First-principles data

We ran revPBE on Ba2LaRu3O9 (P-3m1) (remark: doubtful: it includes the strain energy of another functional's geometry) and found that its heat of formation is -1.75 eV atom⁻¹.
We ran revPBE on TiTaMo2 (Fm-3m) and found that its heat of formation is -0.10 eV atom⁻¹.
When La2PdCoSi4 (Amm2) is calculated with r2SCAN+rVV10 (remark: doubtful: it includes the strain energy of another functional's geometry), the heat of formation is -0.72 eV atom⁻¹.
When Cs2PbHgBr6 (P4/mmm) is calculated with r2SCAN+D3(BJ) (remark: doubtful: it includes the strain energy of another functional's geometry), the heat of formation is -1.49 eV atom⁻¹.
When KScSn2O6 (Amm2) is calculated with LAK (remark: doubtful: it includes the strain energy of another functional's geometry), the heat of formation is -2.28 eV atom⁻¹.
We ran MACE-MPA-0 (machine-learned potential) on Ag4NCl (P-6m2) (remark: doubtful: it includes the strain energy of another functional's geometry) and found that its heat of formation is 0.64 eV atom⁻¹.
When HAlO2 (Cmc21) is calculated with PBE+D3(BJ), the heat of formation is -2.37 eV atom⁻¹. Experiment gives HAlO2 (Cmc21) a formation enthalpy of -995.3 kJ/mol (powder, high-temperature oxide-melt calorimetry).
We ran AM05 on CrB4 (Immm) (remark: doubtful: it includes the strain energy of another functional's geometry) and found that its heat of formation is -0.34 eV atom⁻¹.
We ran r²SCAN on HfVO4 (P-4m2) (remark: doubtful: it includes the strain energy of another functional's geometry) and found that its heat of formation is -3.09 eV atom⁻¹.
When ordered MgHf0.5Ti0.5O3 (P4/mmm) is calculated with GGA-PBEsol, the heat of formation is -2.65 eV atom⁻¹.
We ran r²SCAN on ordered SrHf0.5Zr0.5O3 (P4/mmm) (remark: doubtful: it includes the strain energy of another functional's geometry) and found that its heat of formation is -3.66 eV atom⁻¹.
We ran GGA-PBE on Sn6CO (P312) and found that its heat of formation is 0.28 eV atom⁻¹.
We ran GGA-PBE on a 2D sheet of TaWTe4 and found that its heat of formation is -0.23 eV atom⁻¹.
When YPbPI2 (P-6m2) is calculated with LDA (remark: doubtful: it includes the strain energy of another functional's geometry), the heat of formation is -0.62 eV atom⁻¹.
We ran r²SCAN on BaPbSn2O6 (Pmm2) (remark: doubtful: it includes the strain energy of another functional's geometry) and found that its heat of formation is -2.03 eV atom⁻¹.
When ordered Sc0.5Ga0.5N (I4_1/amd) is calculated with GGA-PBEsol, the heat of formation is -1.09 eV atom⁻¹.